Calculated properties

Compound  Space group  Case  Theory  Remark  Average volume per atom [Å3/atom]  measured
FeRhMnHf  P-42m, no. 111  -  r²SCAN  doubtful  15.1  -
Cu6Pt  Fmmm, no. 69  -  r²SCAN  -  12.4  -
cinnabar-type mercury oxide  -  under biaxial strain of -0.75% in the (10-10) plane  vdW-DF-C09  -  14.8  unstrained HgO (Imm2): volume = 16.13 Å³/atom (diffraction)
ordered HgS0.5Se0.5  Pmmn, no. 59  -  GGA-PBEsol  -  21.7  -
B2 IrTi  -  P = 12 GPa  r²SCAN  -  14.3  IrTi (P4/mmm) at ambient pressure: volume = 14.74 Å³/atom (diffraction)
AuCu2Hg  I-4m2  -  PET-MAD-S 1.6 (machine-learned potential)  -  15.4  -
RuZrSi  Pnma, no. 62  -  GGA-PBEsol  -  15.8  RuZrSi (P-62m): volume = 15.78 Å³/atom (diffraction)
nickel monosilicide (NiSi)  C2/c, no. 15  -  SevenNet-l3i5 (machine-learned potential)  -  11.4  NiSi (Pnma): volume = 12.10 Å³/atom (diffraction)
Be4CdS2Se3  I-4m2, no. 119  -  PET-OMat-S (machine-learned potential)  -  18.2  -
C22H17N  C2, no. 5  -  r²SCAN+D3(BJ)-ATM  -  9.4  volume = 9.67 Å³/atom (133 K, diffraction)
MoW6Nb  P4/mmm, no. 123  -  SevenNet-l3i5 (machine-learned potential)  -  16.4  -
ZnS2C2O6F6  R-3, no. 148  -  rev-vdW-DF2  -  12.7  -
Cd6PbS7  R3m, no. 160  -  GGA-PBEsol  -  26.0  -
AuPdSrAsSb  P4/nmm, no. 129  -  MS-B86bl  -  22.8  -
Sn2InCuO6  R3, no. 146  -1.5% axial strain in the [0001] direction  r²SCAN  -  12.3  -
PbCaBa  P4/nmm, no. 129  -  PET-OMat-S (machine-learned potential)  -  40.6  -